First-principles data

KAlSe<sub>2</sub> in C2/c / PET-OMat-S (machine-learned potential) / cell volume per atom 31.4 Å^3/atom
IrPtNi<sub>2</sub>Al<sub>4</sub> in I4mm, [110] axis strained uniaxially by -1.5% / r²SCAN / cell volume per atom 13.0 Å^3/atom
orthorhombic antiperovskite Ca<sub>3</sub>SiO in Pnma, [100] axis strained uniaxially by -2.25% / HSE / cell volume per atom 20.6 Å^3/atom [experiment: unstrained Ca3SiO (Pnma): volume 20.98 Å³/atom (diffraction)]
SiIn in I-4m2 / PET-OMat-S (machine-learned potential) / cell volume per atom 21.6 Å^3/atom